Computed values

SrCaScReO6 in R-3m, 2 + 2 superlattice; DFT-PBEsol; ΔH_f -2.71 eV per atom
Co2NiPdGeSi3 in Pm, superlattice, 1/1 stacking; DFT-PBEsol; density of states within about 0.4 eV of the Fermi energy 0.337 states/eV per atom
Au in Fm-3m; DFT-PBEsol; isotropically averaged Drude plasma energy 8.944 eV; direction-averaged ρλ 8.345 10⁻¹⁶ Ω m² [observed: plasma energy 9 eV]
Rh2SiGe in Pmc21, superlattice, 3/3 stacking; DFT-PBEsol; density of states within about 0.4 eV of the Fermi energy 0.369 states/eV per atom
Ti2CoRuPt2Cu2 in Pmmm, 1 + 1 superlattice; optB86b-vdW; magnetization M 0.00 Bohr magnetons per atom
Hf-Zr-V-Re compound HfZrV2Re2 in Pmma, superlattice, 2/2 stacking; BLYP; density of states within about 0.4 eV of the Fermi energy 0.707 states/eV per atom
K2PtS2 (potassium platinum sulfide) in Immm; PET-MAD-S 1.6 (machine-learned potential); ΔH_f -1.15 eV per atom
TlGaSeTe, sheet; r2SCAN+D3(BJ) (remark: doubtful); ionization potential 4.75 eV
Nb-W compound NbW in P4/mmm, superlattice, 3/3 stacking; r2SCAN+D3(BJ)-ATM; average volume per atom 16.7 Å^3/atom
PtSSe, two-dimensional structure, 2L, θ = 180°, Se atop Se; PBE+D3(BJ); adhesion energy between the two layers 0.505 J m⁻²
MnFeCo2Pt2Ni2 in P4/mmm, superlattice, 2/2 stacking; DFT-PBE; ρ_calc 12.14 g/cm³; average nearest-neighbor distance ⟨d_NN⟩ 2.523 angstrom; cell length a 3.776 angstrom; unit-cell parameter c 14.12 angstrom; average distance d_avg from Fe to the 12 nearest atoms 2.602 angstrom; average distance d_avg from Mn to the 12 nearest atoms 2.628 angstrom
VTe2 (vanadium telluride), two-dimensional structure, 2L, θ = 180°, Te atop Te; DFT (LDA); WF 5.23 eV
SbGaSe2S, two-dimensional structure, two monolayers in the same orientation, selenium above sulfur; PBE+D3(BJ); cell length a 3.819 angstrom; average nearest-neighbor distance ⟨d_NN⟩ 2.625 angstrom; out-of-plane distance between the outermost atoms 16.20 angstrom; interlayer separation d (center to center) 9.873 angstrom
rutile HfO2 in P42/mnm; PET-OMat-S (machine-learned potential); average volume per atom 12.7 Å^3/atom [observed: HfO2 (P21/c): volume 11.53 Å³/atom (diffraction)]
HfZrCl8 in P2, 1 + 1 superlattice; GLLB-SC (remark: doubtful); hole effective mass m_h* harmonically averaged over directions 1.991 mₑ
Mn-Fe-Pt-Ni compound MnFePtNi in R3m; LDA (VWN) (remark: not the ground state); computed electronic band gap 0.00 eV
WSeTe, sheet; HSE06@PBE; computed electronic band gap 1.93 eV
B2 LiAg; DFT (LDA); density of states within about 0.4 eV of the Fermi energy 0.297 states/eV per atom
InGaTe2 (indium gallium telluride), two-dimensional structure, 2L, θ = 180°, Te atop Te; PBE+D3(BJ); cell length a 4.184 angstrom; average nearest-neighbor distance ⟨d_NN⟩ 2.696 angstrom; out-of-plane distance between the outermost atoms 14.73 angstrom; interlayer separation d (center to center) 9.392 angstrom
Ag-Cu-Sn compound Ag5CuSn2 in Pmm2; PW91; density of states within about 0.4 eV of the Fermi energy 0.278 states/eV per atom
HfZrN2 (hafnium zirconium nitride) in P-6m2; MACE-MPA-0 (machine-learned potential); average volume per atom 12.0 Å^3/atom
NiC (nickel carbide) in Cmcm; DFT-PBEsol; density of states within about 0.4 eV of the Fermi energy 0.542 states/eV per atom
MnCoAs in F-43m; DFT-PBE; average volume per atom 14.2 Å^3/atom
Hf-Ti-Pd-Zn compound HfTiPdZn in P4/mmm, superlattice, 2/2 stacking; MACE-MPA-0 (machine-learned potential); average volume per atom 17.0 Å^3/atom